TiNi3Zn2 [P4/mmm], (110) surface, 7.7 Å film by DFT (LDA) -> density of states within about 0.2 eV of the Fermi level 0.681 states/eV per atom
Fe7Co2 [P-3m1, No. 164], (0001) slab, d_slab = 7.3 Å by vdW-DF2 -> density of states within about 0.2 eV of the Fermi level 0.928 states/eV per atom, spin polarisation near the Fermi level -64.35 %, largest spin moment on one atom 2.975 μB
ScCoBN [P4/nmm, No. 129], (100) slab, d_slab = 8.2 Å by DFT (r2SCAN) -> density of states within about 0.2 eV of the Fermi level 0.353 states/eV per atom
TiFeSi [Pnma, No. 62], (010) slab, d_slab = 5.8 Å by DFT (r2SCAN) -> density of states within about 0.2 eV of the Fermi level 0.834 states/eV per atom
LiYCu2P2 [P-3m1], (10-10) surface, 13.6 Å film by optB88-vdW -> density of states within about 0.2 eV of the Fermi level 0.106 states/eV per atom
Pt5Pd4 [Immm] by rMS-RPBEl -> density of states within about 0.2 eV of the Fermi level 1.900 states/eV per atom
La2Sb [P4/nmm, No. 129] by rev-vdW-DF2 -> density of states within about 0.2 eV of the Fermi level 1.211 states/eV per atom
Sc2Cu2In [P4/mbm, No. 127], (100) slab, d_slab = 14.3 Å by hybrid DFT (HSE06) -> density of states within about 0.2 eV of the Fermi level 0.653 states/eV per atom
Sc4GeS3 [I4/mmm, No. 139] by OFR2 -> density of states within about 0.2 eV of the Fermi level 0.384 states/eV per atom
NbPtSi [Pnma], (001) surface, 7.4 Å film by HSE12 -> density of states within about 0.2 eV of the Fermi level 0.321 states/eV per atom
Pd3Te2 [Ibam, No. 72], (010) slab, d_slab = 21.9 Å by DFT-PBEsol -> density of states within about 0.2 eV of the Fermi level 0.606 states/eV per atom
Hf4C2SbAs [P-6m2, No. 187], (11-20) slab, d_slab = 5.1 Å by r2SCAN+D3(BJ)-ATM -> density of states within about 0.2 eV of the Fermi level 0.318 states/eV per atom
BaYZn2Ge2, (11-20) slab, with a thickness of about 8 Å, orientation given in the ordered crystal's own axes by DFT-PBEsol -> density of states within about 0.2 eV of the Fermi level 0.693 states/eV per atom
CaZnGe [P-6m2, No. 187], (11-20) slab, d_slab = 6.3 Å by DFT (r2SCAN) -> density of states within about 0.2 eV of the Fermi level 0.520 states/eV per atom
La5Ag4Al [P4/mmm, No. 123], (110) slab, d_slab = 10.6 Å by DFT-PBEsol -> density of states within about 0.2 eV of the Fermi level 1.052 states/eV per atom
MgRu2Al3, (110) film, about 9 Å thick (on the ordered crystal's own axes), with In for the outermost Al by DFT (r2SCAN) (remark: doubtful) -> density of states within about 0.2 eV of the Fermi level 0.585 states/eV per atom
MoNiB2 [P21/m], (010) surface, 4.5 Å film by DFT (LDA) -> density of states within about 0.2 eV of the Fermi level 0.717 states/eV per atom
D019 Fe3Ga [P6_3/mmc, No. 194] by HSEsol -> density of states within about 0.2 eV of the Fermi level 0.382 states/eV per atom, spin polarisation near the Fermi level -43.45 %, largest spin moment on one atom 2.859 μB; vs lab value: Fe3Ga (Fm-3m): ordered moment 2.5 μB (for Fe)
Sr2CaGa2Ge2 [Immm] by optB88-vdW -> density of states within about 0.2 eV of the Fermi level 0.287 states/eV per atom
PdNi2B [Cmcm, No. 63] by DFT-PBEsol -> density of states within about 0.2 eV of the Fermi level 0.639 states/eV per atom, shear modulus (Hill average) 62.34 GPa, Young's modulus (Hill average) 171.9 GPa, Poisson's ratio (Hill average) 0.379, longitudinal speed of sound in a polycrystal 5.771 km/s, transverse speed of sound in a polycrystal 2.548 km/s
In4Sn [P4/nbm, No. 125] by hybrid DFT (HSE06) -> density of states within about 0.2 eV of the Fermi level 0.429 states/eV per atom
Ta5W4Cu [P4/mmm], (110) surface, 6.8 Å film by SOGGA -> density of states within about 0.2 eV of the Fermi level 1.005 states/eV per atom
Ag3CuAl2 [P4mm, No. 99] by DFT-PBEsol -> density of states within about 0.2 eV of the Fermi level 0.243 states/eV per atom
MgCo2B2 [I4/mmm, No. 139] by hybrid DFT (HSE06) -> density of states within about 0.2 eV of the Fermi level 0.128 states/eV per atom